tetragonal Ni$_5$ZnGa$_2$ (space group I4/mmm) / DFT (r2SCAN) / average volume per atom: 11.4 Å³/atom
orthorhombic Mg$_{14}$ZnGa (space group Amm2) / DFT (r2SCAN) / average volume per atom: 21.4 Å³/atom
triclinic Pt$_2$Cu$_2$Au$_3$ (space group P-1) / DFT (r2SCAN) / average volume per atom: 15.3 Å³/atom
trigonal BaLaIn$_2$Sn$_2$ (space group P-3m1) / DFT (r2SCAN) / average volume per atom: 33.1 Å³/atom
monoclinic SrNi$_3$Cu$_9$ (space group C2/m) / DFT (r2SCAN) / average volume per atom: 13.0 Å³/atom
SrAg2SiSe2S2 (space group C2) / DFT (r2SCAN) / average volume per atom: 23.6 Å³/atom
Y3Ag4Ga4 (space group Immm) / DFT (r2SCAN) / average volume per atom: 20.3 Å³/atom
monoclinic MnAl$_2$I$_4$Br$_4$ (space group C2/m) / r2SCAN+U+rVV10 / average volume per atom: 34.8 Å³/atom
tetragonal TlBaUSe$_4$ (space group I4mm) / r2SCAN+rVV10 / average volume per atom: 33.7 Å³/atom
LiEuUF8 (space group I-4) / r2SCAN+U / average volume per atom: 14.2 Å³/atom
rhombohedral Na$_2$AgInBr$_6$ (space group R3) / r2SCAN+rVV10 / average volume per atom: 28.1 Å³/atom
tetragonal Sr$_2$RhPtN (space group P4/mmm) / DFT (r2SCAN) / average volume per atom: 21.3 Å³/atom
tetragonal RhIrGa$_2$ (space group P4/mmm) / DFT (r2SCAN) / average volume per atom: 13.7 Å³/atom
cubic AgMn$_2$S$_4$ (space group Fd-3m) / DFT (r2SCAN) / average volume per atom: 19.0 Å³/atom
hexagonal Zr$_5$Al$_3$C (space group P6$_3$/mcm) / DFT (r2SCAN) / average volume per atom: 18.7 Å³/atom
monoclinic SiBrCl (space group Cc) / r2SCAN+rVV10 / average volume per atom: 32.0 Å³/atom
monoclinic Ba$_3$CuSb$_2$O$_9$ (space group C2/m) / r2SCAN+U / average volume per atom: 13.7 Å³/atom
La3Cu4As4O2 (space group I4/mmm) / DFT (r2SCAN) / average volume per atom: 18.1 Å³/atom
BaBe2(BO3)F3 (space group P63) / DFT (r2SCAN) / average volume per atom: 11.8 Å³/atom [experiment: volume = 11.75 Å³/atom (153 K, diffraction)]
hexagonal LiCaOCl (space group P6$_3$mc) / DFT (r2SCAN) / average volume per atom: 17.1 Å³/atom
Nb5Si3 (space group I4/mcm) / DFT (r2SCAN) / average volume per atom: 16.0 Å³/atom [experiment: volume = 16.03 Å³/atom (diffraction)]
tetragonal PdAg$_3$ (space group I4/mmm) / DFT (r2SCAN) / average volume per atom: 16.6 Å³/atom
tetragonal Cr$_4$N (space group I4$_1$md) / DFT (r2SCAN) / average volume per atom: 12.1 Å³/atom
orthorhombic MnCo$_4$Ga$_3$ (space group Pmmm) / DFT (r2SCAN) / average volume per atom: 11.7 Å³/atom
CaAu8Ga2 (space group C2/m) / DFT (r2SCAN) / average volume per atom: 18.4 Å³/atom
hexagonal Y$_3$PtAl$_5$ (space group P-62m) / DFT (r2SCAN) / average volume per atom: 20.6 Å³/atom
C10H15Br2N3Zn (space group P-1) / r2SCAN+rVV10 / average volume per atom: 10.6 Å³/atom
BaPuCl6 (space group R-3) / r2SCAN+rVV10 / average volume per atom: 31.7 Å³/atom
tetragonal Ni$_{12}$CuGa$_3$ (space group P4/mmm) / DFT (r2SCAN) / average volume per atom: 11.0 Å³/atom
monoclinic Ba$_3$In$_2$Sb$_4$ (space group C2/c) / r2SCAN+rVV10 / average volume per atom: 38.0 Å³/atom
tetragonal Y$_2$Au$_4$Zn$_3$Al (space group P-4m2) / DFT (r2SCAN) / average volume per atom: 19.4 Å³/atom
L12 LaSn$_3$ / DFT (r2SCAN) / average volume per atom: 27.7 Å³/atom [experiment: volume = 27.17 Å³/atom (diffraction)]